Computed values

* cotunnite HfO<sub>2</sub> in Pnma, #62: HSE06 hybrid DFT 300 K lattice thermal conductivity (LTC) along a from the Peierls–Boltzmann equation using HSE06 7.26 W/m·K, lattice thermal conductivity along the b axis at 300 K from the Boltzmann transport equation with HSE06 8.17 W/m·K, lattice thermal conductivity along the c axis at 300 K (BTE, HSE06) 5.70 W/m·K, phonon MFP at 50% of cumulative κ<sub>L</sub> at 300 K from the HSE06 Boltzmann transport equation 9.6 nm, Tr(κ<sub>L</sub>)/3 of the isotope-pure crystal at 300 K from the phonon Boltzmann equation with HSE06 7.07 W/m·K, HSE06-BTE ratio of four-phonon to total scattering for heat-conducting modes at T = 300 K 10.1 % [experiment: HfO2 (monoclinic, P21/c): thermal conductivity = 1.67 W/(m K) (311 K); HfO2 (phase not stated): thermal conductivity = 1.7 W/(m K) (298 K, typical insulator ceramic, specific gravity 9.0)]
* UWO6 in P4: r²SCAN+U optical permittivity ε<sub>opt</sub> 5.55, lowest optical phonon frequency 100 cm-1, highest optical phonon frequency for q → 0 including the nonanalytic term 953 cm-1, largest principal refractive index 2.41, largest principal component of the Born dynamical charge on tungsten 10.26 e
* CuAuBe<sub>2</sub> in Fm-3m, #225: G0W0 from r²SCAN excited-electron lifetime at 2 eV from one-shot GW 12.6 fs, G0W0 electron inelastic mean free path at 2 eV 16.4 nm, G0W0 electron inelastic mean free path at 5 eV 3.6 nm, G0W0 hole lifetime at 2 eV 10.6 fs, hole λ<sub>inel</sub> (2 eV, G₀W₀) 7.3 nm
* K<sub>2</sub>Ba<sub>3</sub>Ta<sub>2</sub>W<sub>2</sub>O<sub>15</sub> in P-3m1, #164, temperature: 300: Boltzmann equation in PET-MAD, on a structure that the potential relaxed and DFT didn't κ<sub>C</sub>/(κ<sub>P</sub> + κ<sub>C</sub>) at 300 K (phonon BTE, ML potential) 17.42 %, four-phonon scattering fraction for heat-carrying phonons at 300 K (BTE, MLIP) 8.2 %, phonon mean free path at which the normalized cumulative κ<sub>L</sub> reaches 0.5 (BTE with an MLFF, T = 300 K) 7.6 nm, 300 K lattice thermal conductivity (LTC) along a from the Peierls–Boltzmann equation using a machine-learned potential 3.10 W/m·K, κ<sub>L</sub> along b at 300 K (BTE, MLIP) 3.10 W/m·K, c-axis lattice thermal conductivity at 300 K from the Boltzmann transport equation with a machine-learned potential 0.84 W/m·K
* Li3Bi2Te in P4/nmm: r²SCAN+rVV10 density 6.14 g cm⁻³, decomposition energy ΔE<sub>d</sub> (compound minus competing phases) 101 meV per atom, E<sub>coh</sub> 2.70 eV per atom, DOS at E<sub>F</sub> 0.34 per eV per atom
* HfZr in P-6m2, #187, (10-12) surface: r2SCAN meta-GGA E<sub>surf</sub> 1.98 J/m^2
* weberite Pb<sub>2</sub>Sb<sub>2</sub>O<sub>7</sub> in Ima2, #46: r2SCAN meta-GGA incompressibility 127 GPa
* Zn<sub>2</sub>I<sub>5</sub>Cl in C2, #5: r²SCANh, of the electrons alone, at long wavelengths double refraction 0.613, index of refraction 2.009
* Li<sub>3</sub>LaTi<sub>2</sub>Ta<sub>2</sub>O<sub>12</sub> in Pn-3, #201: HSE06 hybrid DFT net spin moment 0.00 μB/atom
* ScAsO<sub>3</sub> in R-3, #148: r2SCAN meta-GGA formation energy per atom -2.52 eV per atom
* Sc<sub>2</sub>O<sub>3</sub> in R-3c, #167, temperature: 300: Boltzmann equation in PET-MAD, on a structure that the potential relaxed and DFT didn't κ<sub>C</sub>/(κ<sub>P</sub> + κ<sub>C</sub>) at 300 K (phonon BTE, ML potential) 4.00 %, four-phonon scattering fraction for heat-carrying phonons at 300 K (BTE, MLIP) 4.0 %, phonon mean free path at which the normalized cumulative κ<sub>L</sub> reaches 0.5 (BTE with an MLFF, T = 300 K) 43.7 nm, 300 K lattice thermal conductivity (LTC) along a from the Peierls–Boltzmann equation using a machine-learned potential 14.82 W/m·K, κ<sub>L</sub> along b at 300 K (BTE, MLIP) 14.82 W/m·K, c-axis lattice thermal conductivity at 300 K from the Boltzmann transport equation with a machine-learned potential 16.60 W/m·K [experiment: Sc2O3 (Ia-3): thermal conductivity = 18 W/(m K) (295 K), thermal conductivity = 17 W/(m K) (polycrystal, 300 K)]
* Ge<sub>3</sub>Si in P3m1, #156: HSE06 hybrid DFT theoretical minimum vertical gap between the valence and conduction bands 0.62 eV, theoretical electronic band gap E<sub>g</sub> with SOC included 0.53 eV, density 4.61 g cm⁻³, decomposition energy ΔE<sub>d</sub> (compound minus competing phases) 27 meV per atom
* Li<sub>2</sub>CdGeS<sub>4</sub> in I-42m, #121: r2SCAN meta-GGA cell volume per atom 21.1 A^3/atom [experiment: Li2CdGeS4 (Pmn21): volume = 21.10 Å³/atom (296 K, diffraction)]
* Li<sub>4</sub>FeH<sub>6</sub> in R-3c, #167: the Bethe-Salpeter equation (on r²SCAN's bands) BSE binding energy of the lowest singlet exciton 1.147 eV, splitting between the lowest singlet and the first non-dark singlet 860 meV, exciton singlet–triplet splitting 431.9 meV
* CeHf<sub>7</sub>O<sub>16</sub> in P-1, #2: r2SCAN meta-GGA incompressibility 207 GPa
* Hf<sub>4</sub>TaReTe<sub>4</sub> in Cmmm, #65: r²SCAN+rVV10 (remark: the magnetic order is undecided) maximum magnetic moment on an individual atom 0.11 μB, net magnetization 0.01 T, absolute DOS spin polarization at E<sub>F</sub> 15 %, energy of the lowest non-ferromagnetic order relative to the ferromagnetic state 0.0 meV per magnetic atom